Formula, Symmetry, measured, Theory, Volume [Å³ per atom]
CsMn2P2, I4/mmm, volume = 23.87 Å³/atom (diffraction), PBE, 21.6